Simulation summary

| Crystal | Symmetry | System | Theory | Remark | Calculated minimum direct band gap [eV] | measured |
|---|---|---|---|---|---|---|
| rhombohedral ordered In0.2Ga0.8Sb | R3m, #160 | (11-20)-oriented surface, 8.8 Å film | PBE+D3 | - | 0.974 | - |
| orthorhombic ordered Sn0.5Si0.5O2 | Pmn2_1, #31 | (100)-oriented surface, 7.4 Å film | HSE06@PBE | - | 2.240 | - |
| orthorhombic ordered Si0.5Ge0.5 | Pnma, #62 | (001)-oriented surface, 10.3 Å film, hydrogen-capped | DFT-PBE | - | 0.713 | - |
| berndtite (tin disulfide) | P-3m1, #164 | atomically thin sheet, 2 layers | DFT (LDA) | - | 1.564 | bulk SnS2 (P-3m1): smallest direct gap = 2.88 eV (optical measurement) |
| monoclinic copper germanium sulfide | Cc, #9 | (010)-oriented surface, 16.7 Å film | DFT (LDA) | - | 0.405 | bulk Cu2GeS3 (Cc): band gap = 1.59 eV (exciton photoluminescence) |
| rock-salt barium selenide | - | - | HSE06+D3(BJ) | - | 2.973 | smallest direct gap = 3.66 eV (NaCl type, single crystal, 2 K, direct gap at X point) |
| rhombohedral ordered In0.5Al0.5As0.5Sb0.5 | R3m, #160 | (11-20)-oriented surface, 8.6 Å film | revPBE+D3 | - | 1.163 | - |
| rhombohedral GeSb2Se4 | R3m, #160 | - | revPBE | - | 0.331 | - |
| rock-salt MgSe | Fm-3m | (110) surface, 3.9 Å film | HSE06@PBE | - | 2.607 | bulk MgSe (zinc blende, F-43m): band gap = 4.05 eV (300 K) |
| α-germanium telluride | R3m, #160 | (11-20)-oriented surface, 10.4 Å film | PBE0@PBE | - | 1.478 | - |
| Si2Ge2H | - | atomically thin sheet, with Cl for the outermost H | HSE06@PBE | - | 1.158 | - |
| monoclinic Bi3SbTe6 | Cm, #8 | - | HSE06+D3(BJ) | - | 0.437 | - |
| tetragonal Cs2FI | P4/mbm, #127 | (100)-oriented surface, 4.4 Å film | vdW-DF-C09 | doubtful | 3.335 | - |
| monoclinic ordered Zr0.5Ti0.5O2 | P2/c, #13 | (001)-oriented surface, 7.6 Å film | DFT-PBEsol | - | 2.432 | bulk Zr0.5Ti0.5O2 (alloy, Pbcn): band gap = 3.65 eV (diffuse reflectance at room temperature) |
| SnO | Pmn21 | sheet, 4 layers | r²SCAN+rVV10 | - | 2.385 | bulk SnO (P4/nmm): smallest direct gap = 2.27 eV |
| tetragonal sodium zinc antimonide | P4/nmm, #129 | (100)-oriented surface, 6.7 Å film | DFT-PBE | doubtful: the gap is so narrow that the bands may be crossed or inverted | 0.118 | - |